compound  symmetry  system  method  remark  enthalpy of formation [eV/atom]  measured
osmium digermanide  C2/m, no. 12  at the r2SCAN geometry  RPA  -  -0.07  -
rock-salt rubidium bromide  Fm-3m, no. 225  -  PET-MAD (a learned potential that was trained on r2SCAN), at its own relaxed structure and not DFT's  -  -2.00  formation enthalpy = -389 kJ/mol (298 K)
cubic strontium fluoride  Fm-3m, no. 225  -  optB86b-vdW  -  -4.10  formation enthalpy = -1216.3 kJ/mol (298 K)
defect chalcopyrite cadmium thiogallate  I-4, no. 82  -  LAK  -  -0.93  -
gallium trichloride  C2/m, no. 12  -  GGA-PBE  -  -1.15  formation enthalpy = -525 kJ/mol (298 K, thermochemical tables)
Cd4P2I3  Pbca  -  revPBE  -  -0.35  -
AlB2-type erbium disilicide  -  -  vdW-DF3-opt2  -  -0.50  -
Sm2Ti2O5S2  I4/mmm, no. 139  -  GGA-PBE  -  -2.89  -
marcasite-type osmium diantimonide  -  -  r2SCAN-L  -  -0.01  formation enthalpy = -22.2 kJ/mol (powder, high-temperature direct synthesis calorimetry)
C15 HoIr2  -  -  HSEsol  -  -0.90  -
C15 ScNi2  -  -  RPBE  -  -0.50  formation enthalpy = -129 kJ/mol (powder, direct synthesis calorimetry)
Ba2YTaO6  Fm-3m  -  revPBE+D3  -  -3.18  -
Ba2GdInSe5  Cmc21, no. 36  -  vdW-DF-cx  -  -1.69  -
rhodium triantimonide  Im-3, no. 204  -  PBE+D3  -  -0.38  formation enthalpy = -135.2 kJ/mol (powder, high-temperature direct synthesis calorimetry)
Na2Zn3(SeO3)4  C2/c, no. 15  -  revPBE+D3  -  -1.15  -
HfAu2  I4/mmm, no. 139  -  r²SCAN  -  -0.60  -
KAsSe2  Cc  -  vdW-DF3-opt2  -  -0.60  -
hexagonal hafnium diboride  -  -  optB86b-vdW  -  -1.05  formation enthalpy = -336.1 kJ/mol, or -1.161 eV/atom (298 K)
phosphoric acid  P21/c, no. 14  -  r²SCAN  -  -1.59  formation enthalpy = -1279 kJ/mol, or -1.657 eV/atom (monoclinic)
B2 YRh  Pm-3m, no. 221  -  SCAN  -  -0.93  formation enthalpy = -152 kJ/mol
InSb2S4Cl  C2/m, no. 12  -  r2SCAN+D4  -  -0.61  -
silver molybdate  Fd-3m, no. 227  -  SCAN  -  -1.30  formation enthalpy = -840.9 kJ/mol
spinel MnCr2S4  Fd-3m  -  r2SCAN+D3  D3 may have made this false  -1.16  -
beryllium bromide  Ibam, no. 72  -  HSE  -  -1.16  formation enthalpy = -353.5 kJ/mol (298.15 K)
LuNi  Pnma, no. 62  -  GGA-PBEsol  -  -0.48  formation enthalpy = -95 kJ/mol (give or take 0.023, by high-temperature direct synthesis calorimetry)
CdI2-type hafnium ditelluride  -  -  vdW-DF-cx  -  -0.81  -
BaGa2Si2O8  C2/c, no. 15  -  r2SCAN+D3  -  -2.80  -
orthorhombic Ni4B3  -  -  PBE0  -  -0.25  formation enthalpy = -179.1 kJ/mol (orthorhombic, 298 K)
sodium telluride  Fm-3m, no. 225  -  r2SCAN+D4  -  -1.11  formation enthalpy = -84 kcal/mol (298 K)
full-Heusler Ni2TiSn  -  -  PET-OMATPES (a learned potential that was trained on r2SCAN), at its own relaxed structure and not DFT's  -  -0.43  formation enthalpy = -187 kJ/mol (298 K, direct reaction calorimetry)
lithium thioindate  Pna21, no. 33  -  rev-vdW-DF2  -  -0.99  -
L10 platinum manganese  -  -  r2SCAN+D4  -  -0.76  -